DFT results

| Crystal | Space group | System | Functional | Remark | Result | expt. |
|---|---|---|---|---|---|---|
| TiV3O8 | Pmm2, #25 | - | r2SCAN | doubtful: it includes the strain energy of another functional's geometry | energy relative to the Immm order -7.468 meV/atom | - |
| ZrTiNbN3 | Imm2, #44 | +0.8% equibiaxial strain in (001) | PBE | - | lattice constant a 3.146 Å; lattice constant b 4.468 Å; lattice constant c 9.373 Å; density 6.907 g/cm³; mean distance to the nearest neighbour 2.184 Å; shortest distance from N to its first shell of neighbours 2.138 Å | - |
| HfSi2O6 | C222, #21 | 2 GPa | HSE06 | - | theoretical smallest direct gap 6.944 eV | - |
| cubic perovskite SRO | - | 7.5 GPa | PET-OMat-S (machine-learned potential) | - | volume 12.0 Å³ per atom | SrRuO3 (Pnma) at ambient pressure: volume = 12.08 Å³/atom (diffraction) |
| Ti4TaNb2Al9 | Pmmm | +3% biaxial strain in the (010) plane, other dimensions held | PET-OMat-S (machine-learned potential) | - | energy relative to the unstrained cell 24.15 meV/atom; mean in-plane stress, positive in tension 7.539 GPa | - |
| Nb3TiO8 | C222, #21 | - | PBEsol | - | density of states within about 0.4 eV of the Fermi level 0.368 states/eV per atom | - |
| rutile GeO2 | P42/mnm | at 6 GPa | GW (G0W0 from PBE) | - | theoretical band gap 4.04 eV | GeO2 (rutile, P42/mnm) at ambient pressure: band gap = 4.6 eV (single crystal, spectroscopic ellipsometry) |
| BaSnTi2O6 | P4mm, #99 | - | SevenNet-0+D3(BJ) (machine-learned potential) | doubtful: it relaxed to a cell whose proportions differ from the given one's by over 8% | formation energy -2.77 eV per atom | - |